{"formula": "hexagonal silver aluminate (AgAlO2)", "sg": "No. 194", "xc": "r2SCAN", "volume [Å³ per atom]": 11.0, "measured": "volume 11.09 Å³/atom (diffraction)"}
{"formula": "monoclinic Zn2OSe", "sg": "No. 14", "xc": "r²SCAN+rVV10", "net moment [μB per atom]": 0.00}
{"formula": "tetragonal AlV2O4", "sg": "No. 119", "xc": "HSE06", "calculated least direct gap [eV]": 1.16, "density [g/cm³]": 4.58, "energy above competing phases [meV/atom]": -40}
{"formula": "tetragonal CuAlN", "sg": "No. 122", "xc": "HSE06", "calculated band gap [eV]": 0.00}
{"formula": "trigonal FeGa3N4", "sg": "No. 156", "xc": "r2SCAN", "bulk modulus [GPa]": 191}
{"formula": "In2Al", "sg": "P4/mbm", "xc": "r2SCAN", "energy of formation [eV per atom]": 0.09}
{"formula": "monoclinic WMo2O7", "sg": "No. 4", "xc": "r²SCAN+rVV10", "energy of formation [eV per atom]": -2.22}
{"formula": "orthorhombic magnesium orthosilicate (Mg2SiO4)", "sg": "No. 62", "case": "(101) face", "xc": "r2SCAN", "ionization potential [eV]": 5.58}